Computed values

crystal  symmetry  theory  remark  result  experimental value
NaBeP  P4/nmm, #129  WC  -  calculated energy gap 1.5 eV  -
trigonal BaSi2  P-3m1  DFT-HSE06  without LO-TO splitting  top zone-centre optical mode 412 cm-1  BaSi2 (orthorhombic, Pnma): highest zone-centre phonon = 486 cm⁻¹ (film, Raman microscopy)
Ca4CuZn  P4/mmm, #123  SG4  -  E_form 0.0 eV atom⁻¹  -
BaMgO2  Cmcm, #63  PET-OMAD-S (machine-learned potential)  -  atomic volume 16 Å3/atom  -